Computed values

r²SCAN predicts that Nb7 Ni1 [#166] has a V/N of 17.1 Å³/atom.

PBE0 predicts that Bi1 Cu1 O2 [#11] (remark: doubtful: the step to a band edge, which was taken from another method's bands, may not hold here) has a calculated VBM–CBM gap of 2.47 eV.

SCAN predicts that Hf3Rh2AuAl3 [P-62m] has a DOS near E$_F$ (about ±0.2 eV) of 0.279 states/eV per atom.

r2SCAN+D3(BJ) predicts that Bi6S2Te7 [C2/m] has a d$_{min}$(Bi–first shell) of 2.726 angstrom and a longest center-to-vertex distance in the Bi coordination polyhedron of 3.273 angstrom.

HSE gives Mg3 S4 Se1 Sr3 Te1 [#5] a calculated E$_g$^dir of 2.920 eV.

HSE gives Cd1 Pb1 Se2 [#186] (-4.5% [11$\bar{2}$0] uniaxial strain) a calculated VBM–CBM gap of 1.37 eV.

SevenNet-0 (machine-learned potential) predicts that Pb3O4 [P42/mbc] (+2% biaxial strain in the (100) plane) has a V/N of 19.8 Å³/atom. Experimentally, unstrained Pb3O4 (P42/mbc) has a volume of 18.20 Å³/atom (293 K, diffraction).

rVV10 gives ordered TaReS$_{0.5}$Te$_{3.5}$ [#156] (at the lattice parameters of V$_2$Re$_2$STe$_7$) a total magnetic moment per atom of 0.06 μB per atom.